{"compound": "KNaAu2Te2", "space_group": "Amm2", "method": "hybrid DFT (HSE06)", "calculated band-gap energy [eV]": 2.29}
{"compound": "ZrSc2Al9", "space_group": "P-3m1", "method": "MS-B86bl", "formation energy per atom [eV per atom]": -0.45}
{"compound": "Co2AgAl", "space_group": "P3m1", "system": "-1% uniaxial strain along [1-100]", "method": "hybrid DFT (HSE06)", "calculated band-gap energy [eV]": 0.00}
{"compound": "Ca3NF3", "space_group": "P21/m", "method": "DFT (r2SCAN)", "electron band mass [m_0]": 0.56}
{"compound": "CeFeGe3", "space_group": "I4mm", "system": "+2% uniaxial strain along [001], other dimensions held", "method": "hybrid DFT (HSE06)", "density of electronic states g(E) within roughly 0.2 eV on either side of the Fermi level [states/eV per atom]": 0.397, "ΔE vs. the undeformed cell [meV/atom]": 4.273, "σ_uniaxial (tensile > 0) [GPa]": 3.765}
{"compound": "Ba3CaS4", "space_group": "P4/mmm", "method": "DFT (r2SCAN)", "remark": "doubtful", "hole effective mass (harmonic mean over directions) [m_0]": 0.632}
{"compound": "ScAgIn", "space_group": "Pm", "method": "hybrid DFT (HSE06)", "density of electronic states g(E) within roughly 0.4 eV on either side of the Fermi level [states/eV per atom]": 0.555}
{"compound": "Y6C2NO3", "space_group": "C2/m", "method": "DFT (LDA)", "mean atomic volume [Å^3/atom]": 14.1}
{"compound": "wurtzite-derived Mg2SbN3", "system": "-2.4% uniaxial strain along [001], other dimensions held", "method": "DFT-PBEsol", "ΔE vs. the undeformed cell [meV/atom]": 4.515, "σ_uniaxial (tensile > 0) [GPa]": -4.249}
{"compound": "VAu7", "space_group": "Fm-3m", "method": "r²SCAN+rVV10", "density of electronic states g(E) within roughly 0.2 eV on either side of the Fermi level [states/eV per atom]": 0.492, "spin polarisation of the electronic states near the Fermi level [%]": 27.57, "largest on-site spin moment [μ_B]": 2.816}
{"compound": "LaPbO2Cl", "space_group": "P21/m", "method": "DFT-PBEsol", "electron band mass [m_0]": 0.63}
{"compound": "TiNbGeC", "space_group": "P-6m2", "method": "hybrid DFT (HSE06)", "mean atomic volume [Å^3/atom]": 13.6}
{"compound": "Sn2Pb3Si3", "space_group": "R3m", "method": "hybrid DFT (HSE06)", "formation energy per atom [eV per atom]": 0.31}
{"compound": "InGaAsBi", "space_group": "P3m1", "system": "on the lattice of InGaPBi", "method": "DFT-PBEsol", "minimum optical phonon frequency ω_min at the Γ point (imaginary modes negative) [cm^-1]": 23.33}
{"compound": "Sr2Ca2Bi2S", "space_group": "I4/mmm", "method": "DFT-PBEsol", "formation energy per atom [eV per atom]": -1.31}
{"compound": "Ge3C", "space_group": "P-3m1", "method": "PET-OMAD-S (machine-learned potential)", "C44 [GPa]": 49.98, "Voigt-Reuss-Hill Poisson ratio ν_VRH": 0.270, "calculated Vickers hardness (empirical relation) [GPa]": 7.766, "aggregate compressional wave velocity VP [km/s]": 5.381, "isotropic aggregate VS [km/s]": 3.020, "θD from the mean sound velocity [K]": 389.7}
{"compound": "Al3PAs2", "space_group": "P3m1", "system": "on the lattice of Al3PSb2", "method": "TASK", "calculated minimum direct energy gap [eV]": 2.570}
{"compound": "yuanjiangite (AuSn)", "system": "+3% uniaxial strain along [1-100]", "method": "TM", "density of electronic states g(E) within roughly 0.2 eV on either side of the Fermi level [states/eV per atom]": 0.345, "average Fermi velocity [10⁵ m/s]": 11.02, "ΔE vs. the undeformed cell [meV/atom]": 0.232, "σ_uniaxial (tensile > 0) [GPa]": 0.695}
{"compound": "Ga5AlP4Sb2", "space_group": "Pmm2", "method": "DFT (r2SCAN)", "remark": "doubtful", "electron band mass [m_0]": 0.17}
{"compound": "Ti2Pt2GeSi", "space_group": "R3m", "system": "-3% biaxial strain in the (0001) plane, other dimensions held", "method": "hybrid DFT (HSE06)", "calculated minimum direct energy gap [eV]": 2.102}
{"compound": "SrAuAs", "space_group": "P63/mmc", "method": "r²SCAN+rVV10", "mean atomic volume [Å^3/atom]": 24.5}
{"compound": "TaRuAs", "space_group": "F-43m", "method": "DFT (LDA)", "minimum optical phonon frequency ω_min at the Γ point (imaginary modes negative) [cm^-1]": 183.8, "signed birefringence (nε − nω)": 0.000}
{"compound": "AlGa2NAs2", "space_group": "Imm2", "system": "+1.5% uniaxial strain along [100]", "method": "DFT (r2SCAN)", "minimum optical phonon frequency ω_min at the Γ point (imaginary modes negative) [cm^-1]": 74.36}
{"compound": "CdO (cadmium monoxide)", "space_group": "P63mc", "method": "DFT (r2SCAN)", "mean atomic volume [Å^3/atom]": 16.3, "experiment": "CdO (Fm-3m): volume 12.95 Å³/atom (diffraction)"}
{"compound": "Zr2TiGeO8", "space_group": "Pmmm", "method": "DFT (r2SCAN)", "mean atomic volume [Å^3/atom]": 11.5}
{"compound": "CuZn2Al", "space_group": "Pmm2", "method": "DFT-PBEsol", "intrinsic resistivity at 300 K [μΩ·cm]": 7.4}
{"compound": "SnGe", "space_group": "P3m1", "system": "at 1.5 GPa", "method": "DFT (LDA)", "mean atomic volume [Å^3/atom]": 26.7}
{"compound": "LaCu2P2", "space_group": "P-3m1", "method": "PET-MAD-S 1.6 (machine-learned potential)", "remark": "without LO-TO splitting", "top zone-centre optical mode [cm^-1]": 322}
{"compound": "ZrPt4Sn", "space_group": "F-43m", "method": "BEEF-vdW", "mean atomic volume [Å^3/atom]": 18.2}
{"compound": "Ba2CuSi", "space_group": "R3m", "method": "DFT-PBEsol", "minimum optical phonon frequency ω_min at the Γ point (imaginary modes negative) [cm^-1]": 55.37, "ρph(300 K) in the ab plane [μΩ·cm]": 69.65, "phonon resistivity ρph parallel to c at T = 300 K [μΩ·cm]": 85.86, "dimensionless electron–phonon coupling λel-ph": 0.581, "average distance an electron travels between collisions at 300 K [nm]": 4.127}
{"compound": "AgCuZn2", "space_group": "P63/mmc", "method": "PET-MAD-S 1.6 (machine-learned potential)", "mean atomic volume [Å^3/atom]": 14.9}
{"compound": "Zr2CSi", "space_group": "Pmc21", "method": "PET-MAD-S 1.6 (machine-learned potential)", "minimum optical phonon frequency ω_min at the Γ point (imaginary modes negative) [cm^-1]": 150.7}